Ba2FeTeO6 (No. 225) by DFT (PBEsol) (remark: doubtful) -> density of states within about 0.2 eV of the Fermi level 0.159 states/eV per atom, spin polarisation near the Fermi level -81.25 %
CoNiGeS4 (Cm) by DFT (PBEsol) -> density of states within about 0.2 eV of the Fermi level 0.482 states/eV per atom
YNiBi (No. 216), with the lattice vectors of YPtBi by WC -> magnetic moment 0.0 μB/atom
PdNi2Si3 (P4mm), +2% uniaxial strain along [100] by DFT-LDA -> density of states within about 0.4 eV of the Fermi level 0.274 states/eV per atom, energy relative to the unstrained cell 0.393 meV/atom, uniaxial stress, positive in tension 0.520 GPa
rutile-type IrO2 by DFT (PBEsol) -> density of states within about 0.2 eV of the Fermi level 0.496 states/eV per atom
Cr2S3 (No. 148) by HSE06 hybrid DFT -> calculated band gap 1.3 eV [expt.: band gap = 0.98 eV (powder, UV-Vis absorption)]
Li6S2HI (C2) by MACE-MPA-0 (machine-learned potential) -> volume 18 Å³/atom
CaTi2Cr2O9 (No. 59) by r2SCAN meta-GGA -> largest spin moment on one atom 2.020 μB
CsO3Cl (Pmn21), +1.5% biaxial strain in the (100) plane by PET-OMAD-S+D3(BJ) (machine-learned potential) -> energy relative to the unstrained cell 0.731 meV/atom, mean in-plane stress, positive in tension 0.435 GPa
Pb2MnN2 (No. 139) by r²SCAN+rVV10 -> magnetic moment 0.6 μB/atom
ScInSi2O7 (No. 5) by DFT (PBE) -> volume 12 Å³/atom
Au6CSi2 (No. 189), at 4 gigapascals by PBE+D3 -> calculated band gap 0.0 eV